Computed values

TiV5(PO4)6 [P1, No. 1] / r2SCAN+U / B/G ratio: 2.76 / longitudinal sound velocity: 8.19 km s⁻¹ / transverse sound velocity: 4.05 km s⁻¹ / mean sound velocity vm: 4.54 km s⁻¹ / θD: 590 K / amorphous limit of the lattice thermal conductivity: 1.7 W/mK
apatite-type Pb5(AsO4)3Cl / DFT (r2SCAN) / V/N: 16 Å³ per atom [measured: volume 15.95 Å³/atom (diffraction)]
V4C3As [P63/mmc, No. 194] / DFT (r2SCAN) / average Bader volume of V: 8.0 Å³ / average Bader volume of C: 10.8 Å³ / average Bader volume of As: 17.8 Å³
CsBeAs [C2/m, No. 12] / r2SCAN+rVV10 / electron m* (∥ b): 0.45 m_0 / me* (15° from a*): 0.81 m_0 / electron effective mass at 15° from the c axis: 2.6 m_0
LaRu4Ge6 [I-42m, No. 121] / DFT (r2SCAN) / unscreened intraband plasma energy: 1.84 eV / lowest plasmon energy: 17.54 eV / fraction of incident sunlight absorbed by an opaque specimen: 53 % / visible light transmittance of a 10 nm film: 22 % / hyperbolic spectral bandwidth Δ(ħω): 0.00 eV / avg. Im ε_inter for λ from 800 to 2500 nm: 18
Sc2RuAl3 [R-3m, No. 166] / DFT (r2SCAN) / electric field gradient Vzz at Sc: 1.17 ×10²¹ V/m² / EFG asymmetry (Sc): 0.00 / Sc quadrupolar coupling magnitude: 6.24 MHz / highest zero-field quadrupole resonance frequency of the Sc nuclei: 1.34 MHz / electric field gradient Vzz at Ru: 1.57 ×10²¹ V/m² / EFG asymmetry (Ru): 0.00
TaMo7 [P4/mmm] / DFT (r2SCAN) / C11: 420 GPa / C12: 218 GPa / C13: 157 GPa / C33: 477 GPa / C44: 101 GPa / C66: 160 GPa
NbNi2Zn [P4/mmm, No. 123] / DFT (r2SCAN) / Drude plasma frequency: 5.36 eV / √⟨v_F²⟩: 5.06 ×10⁵ m/s / figure of merit ρ0λ: 9.41 ×10⁻¹⁶ Ω m² / smallest principal plasma frequency: 4.71 eV / maximum plasma frequency: 5.66 eV / ρ × λ (best axis): 8.19 ×10⁻¹⁶ Ω m²
Fr2ThI6 [Fm-3m, No. 225] / r2SCAN+rVV10 / energy separation between the two highest valence bands: 0.00 eV
CaYAgSe2S [Cmcm, No. 63] / DFT (r2SCAN) / shear modulus G: 19.7 GPa / modulus of elasticity: 52.9 GPa / Poisson coefficient: 0.34 / mass density: 5.04 g/cm^3 / bulk modulus (K): 54.8 GPa / elastic anisotropy index Aᵁ: 3.8
PbBe2(PO4)2 [P21/c] / DFT (r2SCAN) / energy separation between the two highest valence bands: 0.00 eV
Ca4MgAg5 [P4/mmm, No. 123] / DFT (r2SCAN) / mean Bader charge on calcium atoms: 1.33 e / mean Bader charge on magnesium atoms: 1.48 e / mean Bader charge on silver atoms: -1.36 e
Ag2Zn3 [C2/m, No. 12] / DFT (r2SCAN) / E_form: 0.0 eV atom⁻¹
BaNiPdO4 [Imma] / r2SCAN+U / electric field gradient Vzz at Ba: -13.2 ×10²¹ V/m² / EFG asymmetry (Ba): 0.78 / Ba quadrupolar coupling magnitude: 75.1 MHz / highest zero-field quadrupole resonance frequency of the Ba nuclei: 41.2 MHz / electric field gradient Vzz at Ni: 7.19 ×10²¹ V/m² / EFG asymmetry (Ni): 0.03
Sc5AsS5 [C2/m] / DFT (r2SCAN) / C11: 164 GPa / C12: 31.7 GPa / C13: 48.4 GPa / C22: 212 GPa / C23: 32.8 GPa / C33: 176 GPa
SrMnPuO6 [P-31c, No. 163] / r2SCAN+U / Mn 3d orbital occupancy per atom: 4.8 / centroid of the occupied Mn 3d PDOS (E_VBM = 0): -4.07 eV / Pu 6d orbital occupancy per atom: 1.5 / centroid of the occupied Pu 6d PDOS (E_VBM = 0): -3.78 eV / Pu 5f orbital occupancy per atom: 4.7 / centroid of the occupied Pu 5f PDOS (E_VBM = 0): -1.91 eV
La4GeSb2Se [P2/m, No. 10] / r2SCAN+rVV10 / electric field gradient Vzz at Ge: -1.07 ×10²¹ V/m² / EFG asymmetry (Ge): 0.30 / Ge quadrupolar coupling magnitude: 5.06 MHz / highest zero-field quadrupole resonance frequency of the Ge nuclei: 0.836 MHz / electric field gradient Vzz at Se: 1.97 ×10²¹ V/m² / EFG asymmetry (Se): 0.87
KBa2BiO5 [Immm, No. 71] / r2SCAN shifted to the HSE06 gap / index of refraction along a at a wavelength of 589 nm: 1.99 / refractive index nb at 589 nm: 2.00 / RI at 589 nm (along c): 2.07
WOI3 [P42/mnm, No. 136] / r2SCAN+U+rVV10 / distance to the convex hull: 17 meV/atom / mass density: 6.32 g/cm^3
Ba6Sn7S20 [C2/c, No. 15] / r2SCAN+rVV10 / C11: 71.9 GPa / C12: 25.2 GPa / C13: 26.4 GPa / C22: 54.6 GPa / C23: 22.9 GPa / C33: 52.1 GPa
CsAmS2 [R-3m] / r2SCAN+rVV10 / shear modulus G: 23.6 GPa / modulus of elasticity: 59.7 GPa / Poisson coefficient: 0.26 / mass density: 6.08 g/cm^3 / bulk modulus (K): 42.1 GPa / elastic anisotropy index Aᵁ: 0.73
CsSr2IO6 [R3] / hybrid DFT (HSE06) / theoretical smallest direct band-gap energy Eg,dir: 4.31 eV / theoretical Eg (with SOC): 4.30 eV / theoretical Eg^dir (with SOC): 4.32 eV
Sr6BiAl(BO3)6 [R-3, No. 148] / DFT (r2SCAN) / mean Bader charge on strontium atoms: 1.66 e / mean Bader charge on bismuth atoms: 2.03 e / mean Bader charge on aluminum atoms: 2.61 e / mean Bader charge on boron atoms: 2.39 e / mean Bader charge on oxygen atoms: -1.61 e
Np2PH2Se [P-3m1, No. 164] / DFT (r2SCAN) / V/N: 17 Å³ per atom
UHSeS [R3m] / r2SCAN+rVV10 / basal-plane hole effective mass: 3.5 m_0
WIr2Zn [P4/mmm, No. 123] / DFT (r2SCAN) / mean Bader charge on tungsten atoms: 1.09 e / mean Bader charge on iridium atoms: -0.80 e / mean Bader charge on zinc atoms: 0.51 e
LiCeCl5 [C2/c, No. 15] / hybrid DFT (HSE06) / theoretical smallest direct band-gap energy Eg,dir: 2.92 eV / theoretical Eg (with SOC): 2.76 eV / theoretical Eg^dir (with SOC): 2.76 eV
TaNb2Ge6 [C222] / DFT (r2SCAN) / electric field gradient Vzz at Ta: 4.78 ×10²¹ V/m² / EFG asymmetry (Ta): 0.47 / Ta quadrupolar coupling magnitude: 366 MHz / highest zero-field quadrupole resonance frequency of the Ta nuclei: 76.7 MHz / electric field gradient Vzz at Nb: 1.67 ×10²¹ V/m² / EFG asymmetry (Nb): 0.18
rock-salt SrO [Fm-3m, No. 225] / hybrid DFT (HSE06) / theoretical smallest direct band-gap energy Eg,dir: 4.89 eV / theoretical Eg (with SOC): 4.77 eV [measured: smallest direct gap 5.79 eV (NaCl type, single crystal, 2 K, direct gap at X point), band gap 5.8 eV]
RuPd4Pt15 [P4/mmm, No. 123], Mössbauer hyperfine parameters of 99Ru / DFT (r2SCAN) / δ(Ru) relative to metallic Ru: -0.39 mm/s / Ru quadrupole coupling constant: 0.10 mm/s / electric field gradient Vzz at Ru: 1.30 ×10²¹ V/m² / EFG asymmetry (Ru): 0.00
NbNi2Ir [Pmmn] / DFT (r2SCAN) / Drude plasma frequency: 2.41 eV / √⟨v_F²⟩: 2.73 ×10⁵ m/s / figure of merit ρ0λ: 26.2 ×10⁻¹⁶ Ω m² / smallest principal plasma frequency: 2.38 eV / maximum plasma frequency: 2.42 eV / ρ × λ (best axis): 26.0 ×10⁻¹⁶ Ω m²
LiPa9O20 [P-1, No. 2] / DFT (r2SCAN) / average Bader volume of Li: 4.0 Å³ / average Bader volume of Pa: 15.9 Å³ / average Bader volume of O: 12.7 Å³